First-principles data

crystal & symmetry & functional & remark & result & experiment \\
\hline
triclinic EuCl$_{9}$ & P1, No. 1 & r2SCAN+rVV10 & the magnetic order is undecided & maximum atomic magnetic moment μ$_{max}$ 6.23 μ_B; μ_0M_s 0.25 T; abs(P(E$_{F}$)) 80 %; min(E$_{non}$-FM) − E$_{FM}$ 2 meV per magnetic atom & - \\
Th3P4-type Pa$_{3}$As$_{4}$ & - & r2SCAN & - & maximum atomic magnetic moment μ$_{max}$ 0.73 μ_B; μ_0M_s 0.21 T; abs(P(E$_{F}$)) 87 % & - \\
trigonal Al$_{4}$Ba$_{4}$Si$_{4}$H$_{3}$ & P3m1, No. 156 & r2SCAN & - & maximum atomic magnetic moment μ$_{max}$ 0.07 μ_B; μ_0M_s 0.03 T; abs(P(E$_{F}$)) 38 % & - \\
tetragonal Al$_{2}$Be$_{2}$Cu$_{2}$Co$_{3}$ & I4/mmm, No. 139 & r2SCAN & the magnetic order is undecided & maximum atomic magnetic moment μ$_{max}$ 0.35 μ_B; μ_0M_s 0.00 T; abs(P(E$_{F}$)) 0.0 %; min(E$_{non}$-FM) − E$_{FM}$ -2 meV per magnetic atom & - \\
monoclinic TcMo$_{2}$KTe$_{3}$ & Pm, No. 6 & r2SCAN+rVV10 & the magnetic order is undecided & maximum atomic magnetic moment μ$_{max}$ 0.36 μ_B; μ_0M_s 0.03 T; abs(P(E$_{F}$)) 27 %; min(E$_{non}$-FM) − E$_{FM}$ 0.7 meV per magnetic atom & - \\
cubic OsTi$_{6}$Sb & Pm$\bar{3}$, No. 200 & r2SCAN & the magnetic order is undecided & maximum atomic magnetic moment μ$_{max}$ 0.06 μ_B; μ_0M_s 0.04 T; abs(P(E$_{F}$)) 2 %; min(E$_{non}$-FM) − E$_{FM}$ 0.0 meV per magnetic atom & - \\
hexagonal gadolinium fluoride & P6$_{3}$/m, No. 176 & r2SCAN & the magnetic order is undecided & maximum atomic magnetic moment μ$_{max}$ 6.88 μ_B; μ_0M_s 1.44 T; min(E$_{non}$-FM) − E$_{FM}$ 0.0 meV per magnetic atom & GdF3 (Pnma): saturation moment per atom 1.75 μB (powder, 2 K, VSM magnetometry) \\
orthorhombic FeLa$_{2}$N$_{3}$ & Immm, No. 71 & r2SCAN & - & maximum atomic magnetic moment μ$_{max}$ 2.33 μ_B; μ_0M_s 0.00 T; min(E$_{non}$-FM) − E$_{FM}$ -150 meV per magnetic atom & - \\
hexagonal Be$_{3}$PtTi$_{3}$Si$_{2}$ & P$\bar{6}$2m, No. 189 & r2SCAN & - & maximum atomic magnetic moment μ$_{max}$ 0.24 μ_B; μ_0M_s 0.09 T; abs(P(E$_{F}$)) 6 %; min(E$_{non}$-FM) − E$_{FM}$ 7 meV per magnetic atom & - \\
tetragonal ULi$_{3}$O$_{4}$ & I4/mmm, No. 139 & r2SCAN & - & maximum atomic magnetic moment μ$_{max}$ 0.83 μ_B; μ_0M_s 0.00 T; min(E$_{non}$-FM) − E$_{FM}$ -5 meV per magnetic atom & - \\
tetragonal Sn$_{2}$FeZr$_{5}$ & I4/mcm, No. 140 & r2SCAN+rVV10 & - & maximum atomic magnetic moment μ$_{max}$ 2.57 μ_B; μ_0M_s 0.08 T; abs(P(E$_{F}$)) 28 %; min(E$_{non}$-FM) − E$_{FM}$ 16 meV per magnetic atom & - \\
hexagonal Sn$_{3}$V$_{2}$Zr$_{3}$B & P6$_{3}$/mcm, No. 193 & r2SCAN & - & maximum atomic magnetic moment μ$_{max}$ 2.02 μ_B; μ_0M_s 0.00 T; abs(P(E$_{F}$)) 0.0 %; min(E$_{non}$-FM) − E$_{FM}$ -233 meV per magnetic atom & - \\